{"formula": "SnGe (100) surface", "sg": "Fmmm", "case": "11.0 Å film", "xc": "GGA-PBE", "remark": "doubtful", "D(E) averaged from about 0.2 eV below to about 0.2 eV above E_F [states/eV per atom]": 0.451}
{"formula": "face-centered cubic Ag", "case": "neutral carbon interstitial, 27-atom cell, from the pure elements", "xc": "GGA-PBE", "defect formation enthalpy ΔH_f [eV]": 4.02}
{"formula": "In3NP2", "sg": "P3m1", "case": "(11-20) surface, 5.9 Å film", "xc": "LDA", "calculated smallest valence-to-conduction band gap at the same k-point [eV]": 0.659}
{"formula": "CdI2-type MgBr2", "case": "selenium atom occupying a bromine lattice site, under -0.5% of biaxial strain in the (0001) plane, 1 in 18", "xc": "PBE+D3(BJ)", "total magnetization of the cell [μ_B]": 1, "highest spin magnetic moment among all atomic sites [μ_B]": 0.322}
{"formula": "HfZr2N3 (110) surface", "sg": "I4/mmm", "case": "4.5 Å film", "xc": "GGA-PBEsol", "D(E) averaged from about 0.2 eV below to about 0.2 eV above E_F [states/eV per atom]": 0.455}
{"formula": "Ta2VN3", "sg": "P-62m", "case": "(10-11) surface, 4.8 Å film", "xc": "GGA-PBEsol", "electron affinity [eV]": 4.00}
{"formula": "HfZrW4", "sg": "F-43m", "xc": "RPBE", "remark": "doubtful: it includes the strain energy of another functional's geometry", "enthalpy of formation [eV/atom]": -0.16}
{"formula": "wurtzite LiCl (11-20) surface", "case": "7.9 Å film", "xc": "PBE+D3(BJ)", "remark": "doubtful: it includes the strain energy of another functional's geometry", "surface formation energy [J/m^2]": 0.34}
{"formula": "CoPt2Ni2", "sg": "Imm2", "xc": "r²SCAN", "D(E) averaged from about 0.2 eV below to about 0.2 eV above E_F [states/eV per atom]": 0.929, "spin polarization near the Fermi level [%]": -66.76, "highest spin magnetic moment among all atomic sites [μ_B]": 2.081}
{"formula": "Sc3AlO6", "sg": "R3", "xc": "MACE-MPA-0 (machine-learned potential)", "aggregate shear-wave velocity V_S [km/s]": 4.816, "Θ_D (elastic) [K]": 717.4}
{"formula": "rock-salt CaO", "sg": "Fm-3m", "xc": "GGA-PBEsol", "volume [Å3/atom]": 13.6, "expt.": "volume 13.97 Å³/atom (293 K, diffraction)"}
{"formula": "NiPd3SiGe3", "sg": "Pm", "xc": "PET-OMat-S (machine-learned potential)", "enthalpy of formation [eV/atom]": -0.41}